First-principles data

We ran HSEsol on Ag7 As16 Be1 Hg1 In23 Se16 in P1 and found that its net moment is 0.0 μB/atom.
When Mn3AlC in Pm-3m is calculated with r2SCAN, the net moment is 0.0 μB/atom. Measurements on it find a net moment of 0.72 μB/atom (extrapolated to 0 K, from the saturation magnetisation, on an induction-melted alloy).
When As2 Si1 Sr1 in I4̄2d is calculated with HSE06+D3, the net moment is 0.0 μB/atom.
When Al2OTe2 in P-3m1 is calculated with r2SCAN+rVV10, the net moment is 0.0 μB/atom.
We ran r2SCAN on In1 Ni1 Sb1 in F4̄3m and found that its net moment is 0.0 μB/atom.
We ran r2SCAN on Al1 O6 Ti3 in R3̄ and found that its net moment is 0.0 μB/atom.
When Ag2 Al1 Zr2 in P4mm is calculated with r2SCAN, the net moment is 0.0 μB/atom.
We ran r2SCAN+rVV10 on F2 N1 Ta1 in P6₃/mmc and found that its net moment is 0.0 μB/atom.
When half-Heusler TiIrSb is calculated with r2SCAN+rVV10, the net moment is 0.0 μB/atom.
When KSr2Hf2TiON5 in P4/nmm is calculated with r2SCAN, the net moment is 0.0 μB/atom.
When WRh2 in Immm is calculated with r2SCAN, the net moment is 0.0 μB/atom.
When Al1 Au1 Be2 Te4 in I4̄2m is calculated with HSE06+D3, the net moment is 0.0 μB/atom.
When Ca2MgPd13Si2 in R3m is calculated with r2SCAN, the net moment is 0.0 μB/atom.
When Al1 Ba1 Ge1 N3 in Pmn2₁ is calculated with HSE06, the net moment is 0.0 μB/atom.
When Al2 Cu3 O12 W2 in Pn3̄ is calculated with r2SCAN+U, the net moment is 0.0 μB/atom.
We ran r2SCAN on Co4NiPt4 in C2/m and found that its net moment is 1.1 μB/atom.